Computed values

Task: estimate the GAM result for a Nb_Hf center in ordered Hf0.5Zr1.5N (space group Cmmm) (on 1 of 4 sublattice sites).
Answer: substitution energy 0.57 eV

Task: estimate the DFT-HSE06 result for a (0 0 1)-oriented α-NaSbS2 surface (t_film = 8.5 Å).
Answer: computed minimum direct band gap 1.425 eV
As measured, NaSbS2 (alloy, Fm-3m) has a smallest direct gap of 2.0 eV (film, optical absorption).